DFT results

According to DFT-HSE06, LaVOTe$_{2}$ (C2/m) has a computed band gap E$_{g}$ of 0.00 eV.

At the DFT-HSE06 level, K3Mo2O6F3 (P63/mmc) shows a computed band gap E$_{g}$ of 5.35 eV.

According to DFT-r2SCAN, Mg2Pd5Au (I4/mmm) has an ε$_{2}$ at 3 eV excluding the intraband (Drude) term of 9.6 and an ε$_{2}$ at 5 eV excluding the intraband (Drude) term of 4.8.

According to r2SCAN+rVV10, Ca$_{2}$IClF$_{2}$ (P4mm) has a density of states effective mass for electrons of 0.86 m_e, a N$_{C}$ (300 K) of 2e+19 cm^-3, a ΔE to next CB of 0.00 eV, a hole effective mass m$_{p}$* of 0.83 m_e, a hole DOS effective mass of 4.8 m_e and an effective density of states in the valence band at 300 K of 2.6e+20 cm^-3.

At the r2SCAN+U+rVV10 shifted to the HSE06 gap level, NiNpCl$_{6}$ (P$\bar{3}$1m) shows a n$_{o}$(589 nm) of 1.82 and a refractive index along the c axis at 589 nm of 1.98.

According to DFT-r2SCAN, SrHg (Pm$\bar{3}$m) has a Fermi-level density of states g(E$_{F}$) in the presence of SOC of 0.65 per eV per atom.

According to DFT-r2SCAN, Sr$_{2}$Pd$_{3}$CuGe$_{4}$ (P$\bar{4}$m2) has a bulk elastic modulus of 90 GPa.

At the DFT-r2SCAN level, RbPb$_{2}$Br$_{5}$ (I4/mcm) shows a r2SCAN E$_{g}$ w/o SOC of 3.38 eV. Measurements on RbPb2Br5 (I4/mcm) find an optical gap of 3.51 eV (tetragonal layered, powder, optical absorption spectroscopy).

At the r2SCAN+rVV10 level, SbICl$_{8}$ (P4$_{1}$) shows an avg. Bader vol. (Sb) of 12.4 Å3, an avg. Bader vol. (I) of 26.2 Å3 and an avg. Bader vol. (Cl) of 30.2 Å3.

According to r2SCAN+U, LiV3O6 (P1) has an electron band mass of 7.70 m_e.

According to r2SCAN+rVV10, K$_{2}$LiIn$_{3}$I$_{6}$ (C2/m) has a V$_{zz}$ at the K nucleus of 0.36 ×10²¹ V/m², a quadrupole asymmetry parameter for potassium of 0.94, a modulus of the potassium nuclear quadrupole coupling e²Qq/h of 0.520 MHz, a highest K NQR frequency of 0.296 MHz, a V$_{zz}$ at the Li nucleus of 0.058 ×10²¹ V/m² and a quadrupole asymmetry parameter for lithium of 0.13.

At the DFT-r2SCAN level, BaAg(SO4)2 (C2/m) shows a shear modulus of elasticity of 16.3 GPa, a Young's modulus (Y) of 43.5 GPa, a Poisson's ratio of 0.34, a ρ$_{calc}$ of 4.01 g/cm^3, an inverse volume compressibility of 34.5 GPa and an elastic anisotropy (universal index) of 4.2.